Simulation summary

Calculations on trigonal InGaAlAs₃ (P3m1, No. 156) with revPBE yield a volume of 26.6 A^3/atom.
Calculations on cubic Al₃InP₄ (P4̄3m, No. 215) with CHGNet 0.3.0 (machine-learned potential) yield a volume of 21.9 A^3/atom.
With PET-MAD-S 1.6 (machine-learned potential), we obtain for monoclinic Ge₃Sb₂S₃Te₃ (Cm, No. 8) a volume of 28.6 A^3/atom.
Calculations on wurtzite AlAs (P63mc) with RPBE yield a volume of 24.2 A^3/atom. In experiments on AlAs (F-43m), the volume is 22.67 Å³/atom (diffraction).